Calculated properties

tetragonal VBAsO (P4/nmm, No. 129) by DFT (r2SCAN) => a-axis length 3.566 angstrom, length of lattice vector c 8.707 angstrom, ρ_calc 4.580 g/cm3, ⟨d_NN⟩ 2.088 angstrom
orthorhombic Si2CN4 (Aea2, No. 41) by hybrid DFT (HSE06) => a-axis length 5.481 angstrom, lattice constant b 13.90 angstrom, length of lattice vector c 4.854 angstrom, ρ_calc 2.231 g/cm3, ⟨d_NN⟩ 1.488 angstrom; vs expt.: a = 5.44, b = 13.58, c = 4.81 Å (powder, diffraction, on the paper's own axes)